Calculated properties

HSE12 predicts that trigonal InO3Sn in P-31m, #162 (-2.4% biaxial strain in the (0001) plane, other dimensions held) has a calculated minimum direct energy gap of 3.334 eV and a 50th-percentile optical transition energy of 8.850 eV.
r²SCAN0 predicts that monoclinic copper germanium sulfide in Cc, #9 has a calculated minimum direct energy gap of 2.256 eV. Measurements on Cu2GeS3 (Cc) find a band gap of 1.65 eV (powder, 295 K, quantum-efficiency edge).
r²SCAN0 predicts that rhombohedral Cl6Na3Sc in R3, #146 has a calculated minimum direct energy gap of 6.937 eV.
HSE predicts that magnesium metasilicate post-perovskite in Cmcm, #63 (-3% biaxial strain in the (001) plane) has a calculated minimum direct energy gap of 7.699 eV, a 50th-percentile optical transition energy of 16.35 eV, an energy relative to the unstrained structure of 27.35 meV/atom and a direction-averaged in-plane stress σip (positive for tension) of -18.70 GPa. When unstrained MgSiO3 (enstatite, Pbca) is measured, the band gap is 8.8 eV (300 K, normal-incidence specular reflectance).
LAK predicts that CdZn5O6 in P3m1 has a calculated minimum direct energy gap of 0.733 eV.
HLE17 gives rhombohedral S2Sc2Se in R-3m, #166 a calculated minimum direct energy gap of 2.321 eV.
SCAN+rVV10 predicts that orthorhombic CsNa2P in Pmmn, #59 has a calculated minimum direct energy gap of 0.810 eV.
HSE06@PBE predicts that anatase hafnium oxide has a calculated minimum direct energy gap of 6.572 eV. Experimentally, HfO2 (monoclinic, P21/c) has a smallest direct gap of 5.61 eV (powder, 300 K, diffuse reflectance).